β-BeO, under biaxial strain of -2% in the (001) plane by DFT-PBEsol → atomic volume 7.0 Å^3/atom; vs observed: unstrained BeO (P42/mnm): volume 6.97 Å³/atom (diffraction)
FePtPdNi (P2/m) by DFT (LDA) (remark: doubtful: it includes the strain energy of another functional's geometry) → formation energy per atom -0.06 eV atom⁻¹
TiCd (R-3m, #166) by DFT-PBE (remark: doubtful: it includes the strain energy of another functional's geometry) → total-energy difference E − E_P4/nmm 167.2 meV/atom
Cu4In3AlO8 (C2/m, #12) by DFT-HSE06 → calculated band gap 1.90 eV